Formula & Space group & System & measured & Theory & Remark & Result \\
\hline
S1 Se1 Sn1 Zn1 & P3m1, trigonal & +3% equibiaxial strain in (0001), other strain components zero & - & rev-vdW-DF2 & - & electron band mass 0.13 m_e \\
C1 Co1 Ho1 & P4_2/mmc, tetragonal & pressure: 2.5 GPa & - & rMS-RPBEl & - & magnetization M 1.54 μB/atom \\
ZnP2 & R3m & +1% biaxial strain in the (11-20) plane & unstrained ZnP2 (P41212): volume = 19.99 Å³/atom (diffraction) & DFT (r2SCAN) & - & volume 16.1 Å³/atom \\
As1 Ga4 In3 N6 & Cm, monoclinic & - & - & DFT (PBEsol) & - & calculated band-gap energy 0.00 eV \\
In4Ga3AlAs8 & P-4m2 & - & - & r²SCAN0 & doubtful & reflectance (589 nm) 28.69 %; n(589 nm) 3.307; extinction coefficient at 589 nm 0.015; n(193 nm) 2.002 \\
Zr2VAl3 & R-3m & spins alternating (10-11) planes & - & DFT-LDA & - & calculated band-gap energy 0.00 eV \\
Cs1 Na2 P1 & Pmmn, orthorhombic & - & - & PET-OMat-S (machine-learned potential) & - & volume 32.8 Å³/atom \\
C4H12Br4FeP & F-43m, cubic & (001) in-plane biaxial strain of +1% & - & rVV10 & without LO-TO splitting & top zone-centre optical mode 3046 1/cm \\
A15 W & - & - & - & DFT-LDA & doubtful & near-Fermi-level density of states (DOS, window half-width ≈ 0.2 eV) 0.368 states/eV per atom \\
Co4 Fe4 Mn1 Pt3 & Pmmm, orthorhombic & - & - & hybrid DFT (HSE06) & doubtful: it relaxed to a cell whose proportions differ from the given one's by over 8% & near-Fermi-level density of states (DOS, window half-width ≈ 0.4 eV) 0.344 states/eV per atom; spin polarization ratio near the Fermi energy -44.17 %; maximum atom-resolved spin moment 4.113 μ_B \\
Ir1 S1 Se3 Sn1 & Pm, monoclinic & - & - & DFT (r2SCAN) & - & near-Fermi-level density of states (DOS, window half-width ≈ 0.2 eV) 0.428 states/eV per atom \\
LiNbO3-type ZnGeO3 & R3c, rhombohedral & pressure: 3 GPa & - & HSE06+BSE & - & n(589 nm) with excitonic effects 2.036 \\
L10 NiPt & P4/mmm, tetragonal & (100) in-plane biaxial strain of +2.4% & unstrained Ni0.5Pt0.5 (alloy, Fm-3m): ordered moment = 0.28 μB (for Ni, magnetic diffuse neutron scattering) & DFT (r2SCAN) & - & near-Fermi-level density of states (DOS, window half-width ≈ 0.2 eV) 1.027 states/eV per atom; mean Fermi velocity ⟨v_F⟩ 4.019 10⁵ m/s; spin polarization ratio near the Fermi energy -64.92 %; maximum atom-resolved spin moment 0.969 μ_B; strain energy 17.32 meV atom⁻¹; avg. in-plane stress (+ = tension) 8.634 GPa \\
ordered Mg0.5Zn0.5O & Cm, monoclinic & +1.6% equibiaxial strain in (001), other strain components zero & Mg0.5Zn0.5O (alloy): band gap = 4.5 eV (film, metastable solid solution) & HSE06@PBE & - & calculated band-gap energy 3.54 eV \\
Ag3 Au2 Mg2 Pd5 & Cm, monoclinic & pressure: 7.5 GPa & - & hybrid DFT (HSE06) & - & calculated band-gap energy 0.00 eV \\
TiTa2Mo & F-43m & - & - & LAK & - & volume 17.8 Å³/atom \\
C5H4N2O3Te2 & P-1 & - & - & r²SCAN0 & - & calculated band-gap energy 3.70 eV \\
Co1 Fe3 Nb2 & R-3m, rhombohedral & - & - & DFT (r2SCAN) & - & magnetization M 1.56 μB/atom \\
Mn1 Sb2 Tb1 & P4/nmm, tetragonal & (001) in-plane biaxial strain of +2.4% & - & DFT (PBEsol) & - & near-Fermi-level density of states (DOS, window half-width ≈ 0.2 eV) 2.251 states/eV per atom; spin polarization ratio near the Fermi energy -64.94 %; maximum atom-resolved spin moment 5.794 μ_B; strain energy 9.854 meV atom⁻¹; avg. in-plane stress (+ = tension) 2.855 GPa \\
Pb2 S3 & R-3, rhombohedral & - & - & hybrid DFT (HSE06) & - & calculated smallest direct gap 0.876 eV \\
SbGa3S4Te2 & Cm & - & - & hybrid DFT (HSE06) & - & volume 28.1 Å³/atom \\
scheelite LuVO4 & - & (001) in-plane biaxial strain of +1.6% & - & mTASK & - & electron band mass 2.46 m_e \\
AlB2-type MoB2 & - & (11-20) in-plane biaxial strain of -3% & - & hybrid DFT (HSE06) & - & near-Fermi-level density of states (DOS, window half-width ≈ 0.2 eV) 0.369 states/eV per atom; mean Fermi velocity ⟨v_F⟩ 8.282 10⁵ m/s; strain energy 34.69 meV atom⁻¹; avg. in-plane stress (+ = tension) -22.23 GPa \\
Ag1 Cd1 Ga1 Te3 & Cc, monoclinic & - & - & DFT (r2SCAN) & doubtful & directionally averaged hole effective mass (harmonic mean) 0.144 m_e \\